Calculated properties

Crystal, Space group, Case, experiment, Method, Remark, Result
Pb₂BaC₂O₆F₂, R3̄m, "indium at the lead position (In_Pb), sublattice concentration 1/8", -, r2SCAN+rVV10, -, net spin moment of the cell 1 μB
AlInSe₂, Cc, -, -, PBEsol, without LO-TO splitting, top optical phonon 368 cm⁻¹
L12 FePd3, Pm-3m, "Pt substituting for Fe, 1 in 8", -, OFR2, doubtful: it includes the strain energy of another functional's geometry, substitution energy 0.10 eV
Al2BAs3, Imm2, "(010) surface, 22.8 Å film", -, HSE06, -, mean distance to the nearest neighbour 2.219 Å; distance between the film's outermost nuclei 21.00 Å; shortest distance between two atoms 2.082 Å
half-Heusler SnCoTa, -, -, -, PBEsol, -, bulk modulus 182 GPa
Al₄Cu₃Co, P4/mmm, "(110) surface, t_film = 8.2 Å", -, PBEsol, -, net moment 0.03 μB per atom
Ga₂BN₂As, Imm2, -, -, LDA, doubtful, hole mass (harmonic mean over directions) 0.253 m_e
SrScPt2In, I-4m2, -, -, PBEsol, -, density of states within about 0.4 eV of the Fermi level 0.646 states/eV per atom
NiC₂N₂SeS, Cm, -, -, BEEF-vdW, doubtful, mean electron mass 1.59 electron masses
In₃Pd₄MgBa₂, P4̄m2, "neutral magnesium-on-palladium antisite defect (Mg_Pd) (site 1 of 3), 30 atoms/cell", -, r2SCAN, -, mean outward shift of the defect site's first shell of neighbours 0.121 Å; largest shift of a host atom 0.164 Å
AlCsTe₂, I4/mcm, "(101) surface, t_film = 13.9 Å", -, vdW-DF3-opt2, -, electron affinity 2.51 eV
VInMg₂O₆, R3, -, -, r2SCANh, -, calculated widest gap near the Fermi level 3.001 eV; calculated gap between filled and empty levels 3.001 eV
GaIn₂Te₂Se, Imm2, -, -, PBEsol, -, energy of formation -0.30 eV per atom
InGa2As3, Pmm2, "neutral Ga vacancy (site 2 of 3), 24-atom cell, from the pure elements", -, LDA, doubtful: it includes the strain energy of another functional's geometry, defect formation energy 3.24 eV
HgP₂, P4₃2₁2, "(001) surface, t_film = 14.7 Å", -, HISS, -, ionization potential 5.34 eV
BaPd5Au7, C2, "neutral Au vacancy (next to 7 Au, 1 Ba and 6 Pd), 26-atom cell", -, HISS, -, density of states within about 0.4 eV of the Fermi level 0.289 states/eV per atom
LaRhPdP2, -, "(100) film, about 8 Å thick (on the ordered crystal's own axes)", -, PBEsol, -, lattice constant a 4.222 Å; lattice constant b 9.499 Å; mean distance to the nearest neighbour 2.482 Å; height between the outermost atoms 6.655 Å
cubic caesium silver iron chloride, -, "neutral chlorine-site vacancy (V_Cl), 40 atoms/cell", undoped Cs2AgFeCl6 (Fm-3m): band gap = 1.55 eV, ωB97X, not the ground state; doubtful, calculated widest gap near the Fermi level 5.368 eV
Ga₄Cr₂Sc, I4/mmm, "(101) surface, t_film = 11.8 Å", -, PBEsol, doubtful, net moment 0.00 μB per atom
Mg2Si, Pnma, "(010) surface, 8.3 Å film", -, LDA, doubtful: it includes the strain energy of another functional's geometry, surface energy 0.94 J/m²
Y4As3Sb, Cmmm, "neutral As vacancy (site 1 of 2), 32-atom cell, from the pure elements", -, PBEsol, -, defect formation energy 3.48 eV
Au₃Sb₂, R3̄m, "lead at the antimony position (Pb_Sb), sublattice concentration 1/14", -, optB88-vdW, -, density of states within about 0.4 eV of the Fermi level 0.438 states/eV per atom
Ti₆NO₂, P3̄1m, "neutral boron interstitial (Bᵢ), 27-atom host supercell, chemical potentials taken from the elemental phases", -, r2SCAN, -, defect formation energy -0.45 eV
cubic uranous oxide, -, "nitrogen at the oxygen position (N_O), sublattice concentration 1/16", -, PBEsol, -, substitution energy 2.51 eV